Computed values

At the DFT-PBEsol level, TaMo2B6 (space group R-3m) shows a density ρ of 9.199 g cm⁻³, an average distance from each atom to its closest neighbor of 1.944 Å, a lattice parameter a of 5.287 Å, a lattice parameter c of 9.793 Å, an average distance d_avg from Ta to the 12 nearest atoms of 2.411 Å and an average distance d_avg from Mo to the 12 nearest atoms of 2.400 Å.

According to DFT-PBEsol, Mo2TaC2N (space group P-3m1) has a density ρ of 10.97 g cm⁻³, an average distance from each atom to its closest neighbor of 2.156 Å, a lattice parameter a of 3.052 Å, a lattice parameter c of 7.710 Å and an average nearest-neighbor distance at the 6-coordinate Mo site of 2.179 Å.

At the DFT-PBEsol level, In3P2Sb (space group I-4m2) shows a density ρ of 5.175 g cm⁻³, an average distance from each atom to its closest neighbor of 2.609 Å, a lattice parameter a of 4.310 Å, a lattice parameter c of 18.24 Å and an average nearest-neighbor distance at the 4-coordinate Sb site of 2.767 Å.

At the DFT-PBEsol level, HfMoVC2 (space group R3m) shows a density ρ of 9.831 g cm⁻³, an average distance from each atom to its closest neighbor of 2.114 Å, a lattice parameter a of 3.088 Å, a lattice parameter c of 21.44 Å and an average nearest-neighbor distance at the 3-coordinate Mo site of 2.062 Å.

According to DFT-PBEsol, AlPSe4 (space group I-4) has a density ρ of 4.068 g cm⁻³, an average distance from each atom to its closest neighbor of 2.260 Å, a lattice parameter a of 5.782 Å, a lattice parameter c of 9.130 Å and an average distance from the Se site to its first coordination shell of 2.229 Å.

At the DFT-PBEsol level, TiC2 (space group P6/mmm) shows a density ρ of 5.169 g cm⁻³, an average distance from each atom to its closest neighbor of 1.835 Å, a lattice parameter a of 2.662 Å, a lattice parameter c of 3.763 Å and an average nearest-neighbor distance at the 3-coordinate C site of 1.537 Å.

According to DFT-PBEsol, cubic diamond (C) (under biaxial strain of -1.6% in the (001) plane) has a density ρ of 3.664 g cm⁻³, an average distance from each atom to its closest neighbor of 1.524 Å, a d_min(C–first shell) of 1.524 Å, a longest C–neighbour distance in the first coordination sphere of 1.524 Å and an out-of-plane strain normal to (001) of 0.428 %. As measured, unstrained C (diamond, Fd-3m) has a density of 3.51 g/cm³ (type IIa).

According to DFT-PBEsol, TaTiC (space group P3m1) has a density ρ of 10.15 g cm⁻³, an average distance from each atom to its closest neighbor of 2.135 Å, a lattice parameter a of 3.053 Å, a lattice parameter c of 4.881 Å and an average nearest-neighbor distance at the 3-coordinate Ti site of 2.120 Å.

According to DFT-PBEsol, Ba2SeO (space group P4/mmm) has a density ρ of 5.247 g cm⁻³, an average distance from each atom to its closest neighbor of 3.079 Å, an average distance d_avg from O to the 6 nearest atoms of 3.081 Å and an average distance d_avg from Se to the 6 nearest atoms of 3.081 Å.

At the DFT-PBEsol level, defect chalcopyrite CdGa2Te4 (space group I-4) shows a density ρ of 5.763 g cm⁻³, an average distance from each atom to its closest neighbor of 2.659 Å, a lattice parameter a of 6.103 Å, a lattice parameter c of 11.79 Å and an average distance d_avg from Ga to the 4 nearest atoms of 2.638 Å. Experiment gives it a density of 5.77 g/cm³ (defect chalcopyrite) and a = 6.081 Å (thiogallate type).

According to DFT-PBEsol, Pt2Si3 (space group P-3m1) has a density ρ of 9.972 g cm⁻³, an average distance from each atom to its closest neighbor of 2.468 Å, a lattice parameter a of 3.968 Å, a lattice parameter c of 5.793 Å and an average distance from the Si site to its first coordination shell of 2.761 Å.

According to DFT-PBEsol, K4Li4TeS3 (space group I4mm) has a density ρ of 2.435 g cm⁻³, an average distance from each atom to its closest neighbor of 2.765 Å, a lattice parameter a of 6.248 Å, a lattice parameter c of 14.25 Å, an average distance d_avg from Te to the 4 nearest atoms of 2.763 Å and an average distance d_avg from S to the 4 nearest atoms of 2.531 Å.

At the DFT-PBEsol level, PtAu (space group R-3m) shows a density ρ of 20.42 g cm⁻³, an average distance from each atom to its closest neighbor of 2.807 Å, a lattice parameter a of 2.807 Å, a lattice parameter c of 14.01 Å and an average nearest-neighbor distance at the 12-coordinate Au site of 2.825 Å.

According to DFT-PBEsol, AlB2-type YB2 (space group P6/mmm) has a density ρ of 5.173 g cm⁻³, an average distance from each atom to its closest neighbor of 2.156 Å, a lattice parameter a of 3.272 Å, a lattice parameter c of 3.826 Å and an average nearest-neighbor distance at the 12-coordinate Y site of 2.689 Å. Experimentally, it has a density of 5.05 g/cm³ (AlB2 type, calculated from lattice parameters) and a = 3.29, c = 3.835 Å (diffraction).

According to DFT-PBEsol, NbTaMo (space group I4mm) has a density ρ of 12.24 g cm⁻³, an average distance from each atom to its closest neighbor of 2.754 Å, a lattice parameter a of 3.208 Å, a lattice parameter c of 9.748 Å and an average nearest-neighbor distance at the 8-coordinate Ta site of 2.811 Å.

At the DFT-PBEsol level, Heusler YCu2In (space group Fm-3m) shows a density ρ of 7.857 g cm⁻³, an average distance from each atom to its closest neighbor of 2.832 Å, a lattice parameter a of 6.539 Å and an average nearest-neighbor distance at the 8-coordinate Cu site of 2.832 Å. As measured, it has a = 6.601 Å (diffraction).